First-principles data

When Sc5SiS5 (space group C2/m) is calculated with r2SCAN, the cell length a is 11.76 angstrom, the b is 5.248 angstrom and the lattice parameter c is 7.424 angstrom.
We ran HSE06 on a beryllium dopant on a silicon site (site 2 of 2) in silicon dioxide (SiO2) (space group Ibam) (1 in every 12 substituted) and found that its cell length a is 5.010 angstrom, its b is 10.95 angstrom, its lattice parameter c is 8.899 angstrom, its average bond length at the dopant site (4 nearest neighbors) is 1.615 angstrom and its atomic volume change ΔΩ/Ω_0 is -0.352 %.
When cubic perovskite BaMoO3 (space group Pm-3m) is calculated with r2SCAN, the cell length a is 4.039 angstrom. Experimentally, BaMoO3 (Pm-3m) has a = 4.04 Å (perovskite type).
When the Co-Pd-Ni compound Co3Pd2Ni3 (space group Pmmm) is calculated with r2SCAN, the cell length a is 3.677 angstrom, the b is 3.721 angstrom, the lattice parameter c is 6.979 angstrom, the mass density is 9.836 g cm⁻³, the average nearest-neighbour interatomic distance is 2.525 angstrom and the average distance between Pd and its 12 nearest neighbours is 2.567 angstrom.
When Se substituting for Br in Rb2CdCl2Br2 (space group I4/mmm) (1 in 10) is calculated with r2SCAN, the cell length a is 5.269 angstrom, the lattice parameter c is 16.92 angstrom, the average distance from the impurity site to its closest neighbour is 2.654 angstrom and the atomic volume change ΔΩ/Ω_0 is 0.477 %.
We ran r2SCAN+D3(BJ) on Ta2CrS5Se (space group Cm) and found that its cell length a is 5.726 angstrom, its b is 9.883 angstrom and its lattice parameter c is 6.442 angstrom.
We ran r2SCAN on the Ca-Y-Cu compound CaY2Cu (space group P4/mmm) and found that its cell length a is 3.541 angstrom and its lattice parameter c is 9.311 angstrom.
We ran r2SCAN on Ca2RuIr3Si4 (calcium ruthenium iridium silicide) (space group P-4m2) and found that its cell length a is 4.156 angstrom and its lattice parameter c is 9.703 angstrom.
We ran PBEsol on Mn2FePt3Ni6 (space group P4/mmm) and found that its cell length a is 3.695 angstrom and its lattice parameter c is 10.66 angstrom.
When beta-yttrium pyrosilicate (space group C2/m) is calculated with r2SCAN, the cell length a is 6.882 angstrom, the b is 8.994 angstrom, the lattice parameter c is 4.736 angstrom, the mass density is 4.004 g cm⁻³, the average nearest-neighbour interatomic distance is 1.741 angstrom and the angle β between the conventional lattice vectors a and c is 101.8 deg. In experiments on Y2Si2O7 (C2/m), a = 6.873, b = 8.97, c = 4.718 Å (298 K, on the paper's own axes) and the density is 4.05 g/cm³ (keiviite, monoclinic, thortveitite group).
We ran r2SCAN on a gold dopant on a copper site (next to 2 Al, 6 Cu, 2 Nb and 2 Ta) in Ta-Nb-Cu-Al compound TaNbCu3Al3 (space group P4mm) (1 in every 12 substituted) and found that its cell length a is 3.846 angstrom, its lattice parameter c is 8.029 angstrom, its average bond length at the dopant site (12 nearest neighbors) is 2.732 angstrom and its atomic volume change ΔΩ/Ω_0 is 1.394 %.
We ran r2SCAN on a bismuth dopant on a gallium site in wurtzite gallium(III) arsenide (space group P63mc) (1 in every 18 substituted) and found that its cell length a is 4.029 angstrom, its lattice parameter c is 6.662 angstrom, its average bond length at the dopant site (4 nearest neighbors) is 2.795 angstrom and its atomic volume change ΔΩ/Ω_0 is 2.931 %.
When a niobium dopant on a hafnium site (6-fold site) in Hf3Si2 (hafnium silicide) (space group P4/mbm) (x_Nb = 2.78%) is calculated with r2SCAN, the cell length a is 6.996 angstrom, the lattice parameter c is 3.650 angstrom, the average bond length at the dopant site (6 nearest neighbors) is 2.733 angstrom and the atomic volume change ΔΩ/Ω_0 is -0.419 %.
We ran r2SCAN+D3(BJ) on a chlorine dopant on a sulfur site (site 1 of 3) in WMo3S3Se5 (space group Pm) (1 in every 6 substituted) and found that its cell length a is 5.635 angstrom, its b is 3.268 angstrom, its lattice parameter c is 12.81 angstrom, its average bond length at the dopant site (3 nearest neighbors) is 2.524 angstrom and its atomic volume change ΔΩ/Ω_0 is 0.462 %.
When an antimony dopant on a tantalum site (next to 6 N) in Ta2Nb4CN5 (space group Pmm2) (1 in every 8 substituted) is calculated with r2SCAN, the cell length a is 2.889 angstrom, the b is 2.972 angstrom, the lattice parameter c is 15.43 angstrom, the average bond length at the dopant site (6 nearest neighbors) is 2.377 angstrom and the atomic volume change ΔΩ/Ω_0 is 1.016 %.
When Se substituting for S in MgSO4 (space group I-4) (1 in 4) is calculated with r2SCAN, the cell length a is 5.222 angstrom, the lattice parameter c is 7.632 angstrom, the average bond length at the dopant site (4 nearest neighbors) is 1.642 angstrom and the atomic volume change ΔΩ/Ω_0 is 2.108 %.